{"formula": "(100)-oriented orthorhombic Ni2MgCa2 surface", "sg": "Immm", "case": "12.4 Å thick", "xc": "r²SCAN", "surface energy [J m⁻²]": 0.96}
{"formula": "orthorhombic SnHfGe2O8", "sg": "Imm2", "case": "neutral H interstitial, relative to the pure elements, supercell of 36 atoms", "xc": "rev-vdW-DF2", "remark": "doubtful: it includes the strain energy of another functional's geometry", "formation enthalpy [eV]": 1.07}
{"formula": "CsRb4I5", "sg": "R-3m", "xc": "HSE06", "calculated bandgap energy [eV]": 4.79}
{"formula": "tetragonal In2Pt9Mo", "sg": "P4/mmm", "case": "neutral Pt vacancy (site 3 of 4), relative to the pure elements, supercell of 24 atoms", "xc": "BEEF-vdW", "remark": "doubtful: it includes the strain energy of another functional's geometry", "formation enthalpy [eV]": 0.87}
{"formula": "MgZnSi2P4", "sg": "I-4", "xc": "r2SCAN0", "calculated maximum bandgap in the neighbourhood of the Fermi energy [eV]": 2.827, "calculated gap between the highest occupied and lowest unoccupied levels [eV]": 2.827}
{"formula": "L12 AgPt3", "case": "Re on the Pt site, site fraction 1/24", "xc": "PET-OMAD-S (machine-learned potential)", "ΔE_sub [eV]": 0.59}
{"formula": "CoNi2Ga6", "sg": "P-3m1", "case": "Li substituting for Ni, 1 in 8", "xc": "HSE12s", "electronic DOS in a window of about ±0.4 eV centered on the Fermi energy [states/eV per atom]": 0.375}
{"formula": "Fe5Al6", "sg": "C2/m", "case": "Co substituting for Fe (8-fold site), 1 in 15", "xc": "r²SCAN", "remark": "doubtful: it relaxed to a cell whose proportions differ from the given one's by over 8%", "electronic DOS in a window of about ±0.4 eV centered on the Fermi energy [states/eV per atom]": 0.471, "spin polarisation of the electronic states near the Fermi level [%]": -31.63, "total spin magnetic moment of the cell [μB]": 26.25, "highest spin magnetic moment among all atomic sites [μB]": 2.402}
{"formula": "tetragonal PdTi", "sg": "P4/mmm", "xc": "r²SCAN", "volume per atom [Å3/atom]": 15.3, "expt.": "PdTi (Pm-3m): volume 16.08 Å³/atom (diffraction)"}
{"formula": "Ti2NbSn", "sg": "Fm-3m", "case": "In substituting for Sn, 1 in 8", "xc": "r2SCAN+D3(BJ)", "ΔE_sub [eV]": 0.61}
{"formula": "Al2InNAs2", "case": "(11-20)-oriented slab, around 8 Å in thickness, indices relative to the ordered structure's axes, outermost As exchanged for Sb", "xc": "r²SCAN", "calculated smallest valence-to-conduction band gap at the same k-point [eV]": 1.299}
{"formula": "tetragonal Ir5MoV4", "sg": "P4/mmm", "xc": "HSE06", "electronic DOS in a window of about ±0.2 eV centered on the Fermi energy [states/eV per atom]": 0.719}